KScZr2O6 (Amm2) (at 16 GPa) was studied in HSEsol, where its calculated band gap equals 5.25 eV.

When unstrained MoB (I41/amd) is measured, the volume is 10.23 Å³/atom (diffraction). MoB (I41/amd) (+1% uniaxial strain along [100]) was studied in PET-MAD-S 1.6 (machine-learned potential), where its volume equals 10.4 Å³/atom.

ilmenite-type ZnSnO$_3$ ((0001)-plane biaxial strain: +1.5%) was studied in GGA-PBEsol, where its strain normal to the (0001) plane equals -1.377 %.

Within GGA-PBE, Ge$_2$BiSbTeSe$_4$ (Cm) is found to have a calculated smallest direct gap of 0.300 eV.

Within WC, MnZn$_3$ (P4/mmm) is found to have a calculated band gap of 0.00 eV.

CsCl-type RbBr (Pm-3m) (+0.75% uniaxial strain along [110]) was studied in GGA-PBEsol, where its lowest optical phonon at the zone centre (negative if imaginary) equals 71.92 cm⁻¹.

CdPbTe$_2$ (P3m1) was studied in GGA-PBEsol (remark: doubtful), where its hole mass (harmonic mean over directions) equals 0.436 m_e.

MnCo3 (R-3m) (-1% biaxial strain in the (0001) plane) was studied in MEAM (force field), where its volume equals 11.0 Å³/atom.

Within GGA-PBE, Cd2ZnS3 (Imm2) (remark: without LO-TO splitting) is found to have a highest zone-center phonon of 298 cm-1.

As measured, Sc3BIn (Pm-3m) has a = 4.56 Å (diffraction). Within GGA-PBE, antiperovskite Sc$_3$BIn (Pm$\bar{3}$m) is found to have a lattice constant a of 4.688 Å, a density of 4.197 g/cm³ and a mean distance to the nearest neighbour of 2.538 Å.

pyrochlore La$_2$Hf$_2$O$_7$ was studied in PET-MAD-S 1.6 (machine-learned potential), where its volume equals 14.1 Å³/atom.

La2CrO6 (I-42m) was studied in GGA-PBEsol (remark: doubtful), where its hole mass (harmonic mean over directions) equals 2.490 m_e.